First-principles data

- Bi₃Ni₂TaO₉ (P3c1), temperature: 300: r2SCAN+U (remark: without scattering by spins) phonon thermal conductivity κ_ph in the direction where it is highest, from the Boltzmann equation with r2SCAN+U at 300 K 1.34 W/mK, average κ_L at 300 K without isotope scattering (r2SCAN+U, phonon BTE) 1.32 W/mK, κ_L along a at 300 K (BTE, r2SCAN+U) 1.31 W/mK, lattice thermal conductivity along the b axis at 300 K (BTE, r2SCAN+U) 1.31 W/mK, κ_L along c at 300 K (r2SCAN+U, phonon BTE) 1.34 W/mK
- YScSe₂ (R3̄m): DFT-PBEsol volume 21.3 Å³/atom
- ScSbSe₃ (R3m), temperature: 600, bands: hse06, carriers: electrons, doping: 19: AMSET without the carriers' screening of phonons (r2SCAN's bands fitted to HSE06's, with spin-orbit coupling) n-type carrier mobility at 600 K computed with AMSET 13 cm²/Vs, AMSET electron mobility along the second-best axis at 600 K 16 cm²/Vs, ratio of POP to total scattering rate for electrons in the pristine crystal at T = 600 K 90 %, polar optical phonon scattering rate of electrons in the pure crystal at 600 K 186.7 per ps, μ_n from AMSET at 600 K and 10¹⁹ electrons/cm³ 12 cm²/Vs, σ (AMSET, n_e = 10¹⁹ cm⁻³, T = 600 K) 19 S/cm
- KF (P63/mmc): DFT (r2SCAN) volume 18.8 Å³/atom [experimental value: KF (Fm-3m): volume = 19.11 Å³/atom (diffraction)]
- Y₄InTe₃ (Cmmm): r2SCAN+rVV10 plasma energy along the a direction 3.28 eV, b-axis plasma frequency 3.54 eV, plasma frequency along the c axis 3.43 eV, largest plasma energy ħω_p along any direction 3.54 eV
- BaMg₂Cd₄ (I4/mmm): DFT (r2SCAN) E_f -0.26 eV/atom
- CsCl-type lithium auride, no spin: r2SCAN+rVV10 ρ 11.69 g/cc, cohesive energy per atom 3.21 eV/atom, DOS at E_F 0.224 per eV per atom
- La₃YW₄B₁₆(101̄) slab (Pm): DFT (r2SCAN) (remark: may be polar) γ_surf 2.26 J/m²